DFT results

Mg2CdF6 in R-3 by r2SCAN+rVV10 => bulk modulus K 34 GPa
CuTaS3 in Pnma by HSE06 => calculated bandgap energy 1.0 eV; vs observed: optical gap = 1.0 eV (roughly, at an unstated temperature, by diffuse reflectance, on a powder)